Calculated properties

Task: estimate the PET-MAD-S 1.6 (machine-learned potential) result for tungsten sulfide (WS3) (P4/nmm).
Answer: VRH shear modulus G 23.57 GPa, Young's modulus (Voigt–Reuss–Hill average) 59.96 GPa, C11 136.4 GPa, C12 85.33 GPa, C13 16.21 GPa and C33 29.65 GPa

Task: estimate the DFT (LDA) result for copper chromium sulfide (CuCrS2) (R3m) ((0001) in-plane biaxial strain of -1%).
Answer: total magnetic moment per atom 0.7 Bohr magnetons per atom

Q: What does GFN1-xTB (tight binding) give for CuAu-ordered AlGaAs2 (P-4m2)?
A: The average volume per atom is 23 Å³/atom.

Q: What does DFT-PBEsol give for ordered Ni3Ga0.5Al0.5 (P4/mmm) ((001) in-plane biaxial strain of +1.5%)?
A: The average volume per atom is 11 Å³/atom.

Q: What does DFT-PBEsol give for gallium aluminum oxide (GaAlO3) (R3c) (-1% uniaxial deformation along [1-100])?
A: The average strain perpendicular to the loading direction is 0.280 %.

Task: estimate the DFT-PBE result for CdBeSeTe (P3m1).
Answer: E_form -0.5 eV per atom

Task: estimate the DFT-PBE result for ZnTe (F-43m).
Answer: lattice constant a 6.182 Å, ρ 5.426 g/cm3, mean NN distance 2.677 Å, smallest first-neighbour distance of tellurium 2.677 Å and maximum first-shell bond length around tellurium 2.677 Å
In the lab, it shows a = 6.09 Å (zincblende, 300 K) and a density of 5.636 g/cm³ (cubic, single crystal, 298 K).

Task: estimate the PBE+D3(BJ) result for ordered GaTe0.5Se0.5 (R3m).
Answer: calculated band gap 0.3 eV
When GaTe0.5Se0.5 (alloy, monoclinic, C2/m) is measured, the band gap is 1.8 eV (nanostructure, photoluminescence).

Q: What does DFT-PBE give for Li2NbAsO6 (R3)?
A: The average volume per atom is 11 Å³/atom.

Q: What does PBE+D3(BJ) give for ordered WS1.5Se0.5 (P3m1)?
A: The C33 is 68.22 GPa, the C44 is 22.48 GPa and the Poisson's ratio (Hill) is 0.197.

Q: What does MACE-MPA-0 (machine-learned potential) give for magnesium tin oxide (Mg4SnO5) (R-3m)?
A: The C44 is 26.74 GPa, the Poisson's ratio (Hill) is 0.322, the polycrystalline longitudinal sound velocity is 6.845 km s⁻¹, the polycrystalline shear wave velocity is 3.509 km s⁻¹ and the Debye temperature from elastic wave velocities is 527.6 K.

Task: estimate the PET-OMAD-S (machine-learned potential) result for intermetallic PtCu3Al8 (C222) (-3% biaxial strain parallel to (100), zero out-of-plane strain).
Answer: ΔE vs. the undeformed cell 22.73 meV atom⁻¹ and direction-averaged in-plane stress σip (positive for tension) -8.774 GPa

Q: What does vdW-DF2 give for NaIO2Cl2 (Cmcm)?
A: The average volume per atom is 22 Å³/atom.

Q: What does DFT (LDA) give for rock-salt TiC (Fm-3m) (remark: without LO-TO splitting)?
A: The highest-frequency Γ mode without LO–TO splitting is 552 cm-1.

Task: estimate the DFT-PBE result for intermetallic Ni4AgCuSn2 (R-3m) ((10-10) in-plane biaxial strain of -0.75%).
Answer: average DOS within approximately ±0.2 eV of the Fermi level 0.561 states/eV per atom, ΔE vs. the undeformed cell 0.709 meV atom⁻¹ and direction-averaged in-plane stress σip (positive for tension) -0.991 GPa

Q: What does DFT (LDA) give for magnesium cadmium mercury selenide (MgCdHgSe3) (P3m1)?
A: The calculated band gap is 0.3 eV.

Q: What does DFT-r2SCAN give for barium strontium hafnium oxide (Ba2SrHf3O9) (P4/mmm)?
A: The electron band mass is 0.49 m_e.

Task: estimate the PBE+U result for strontium calcium iron oxide (SrCa2Fe2O5) (Immm).
Answer: total magnetic moment per atom 0.0 Bohr magnetons per atom

Q: What does DFT-PBE give for HfZrSi2O8 (I-4m2)?
A: The hole conductivity effective mass (directional harmonic mean) is 2.499 m_e.

Q: What does BLYP give for TaNbCN (P4/mmm) ((100) in-plane biaxial strain of +1.2%)?
A: The average volume per atom is 12 Å³/atom.

Task: estimate the DFT-PBEsol result for tungsten rhenium oxide (WReO6) (P4/mmm) (at a pressure of 6 GPa).
Answer: lattice constant a 5.305 Å, cell length c 3.750 Å, ρ 7.332 g/cm3, mean NN distance 1.862 Å, smallest first-neighbour distance of oxygen 1.855 Å and maximum first-shell bond length around oxygen 1.897 Å

Task: estimate the DFT-PBE result for AuFeOS (Cmme) (fixed AuFeOSe cell).
Answer: average DOS within approximately ±0.4 eV of the Fermi level 0.841 states/eV per atom and highest spin moment of any atom 3.254 μB

Task: estimate the DFT-PBEsol result for La3Se4Br (C2/m).
Answer: electron band mass 0.64 m_e

Q: What does PET-OMat-S (machine-learned potential) give for grattarolaite (Fe3PO7) (R3m) ((0001) in-plane biaxial strain of +1.2%) (remark: not the ground state)?
A: The average volume per atom is 12 Å³/atom.
Experiment gives unstrained Fe3PO7 (R3m) a volume of 11.54 Å³/atom (diffraction).

Task: estimate the revPBE+D3(BJ) result for magnesium zinc oxide (Mg6ZnO7) (R-3m) ((11-20) in-plane biaxial strain of +1%).
Answer: calculated band gap 3.2 eV

Q: What does PET-OMat-S (machine-learned potential) give for CrGa4 (Im-3m)?
A: The E_form is -0.1 eV per atom.

Task: estimate the DFT-PBE result for copper gallium oxide (CuGaO2) (Cmmm) (starting from Cmmm polymorph 1).
Answer: lattice constant a 7.718 Å, b-axis lattice constant 8.627 Å, cell length c 3.126 Å, ρ 5.274 g/cm3, mean NN distance 1.938 Å and smallest separation between any copper atom and another atom 2.074 Å
Experimentally, CuGaO2 (R-3m) has a density of 6.034 g/cm³ (X-ray).

Q: What does PBE0 give for CdHgSTe (P3m1) (remark: doubtful: the run may have ended in a false, metastable or unconverged electronic or spin state)?
A: The calculated Eg^dir is 0.674 eV.

Task: estimate the MACE-MPA-0 (machine-learned potential) result for KLiTa2O6 (R32).
Answer: E_form -2.8 eV per atom

Q: What does DFT-PBEsol give for InAlP2 (F-43m)?
A: The relative energy E_rel (reference: R3m ordering) is -0.057 meV atom⁻¹.

Q: What does PET-MAD-S 1.6 (machine-learned potential) give for intermetallic MoNbRu2 (P4/mmm)?
A: The average volume per atom is 15 Å³/atom.

Task: estimate the PET-OMat-S (machine-learned potential) result for intermetallic TiV2 (Fd-3m).
Answer: E_form 0.1 eV per atom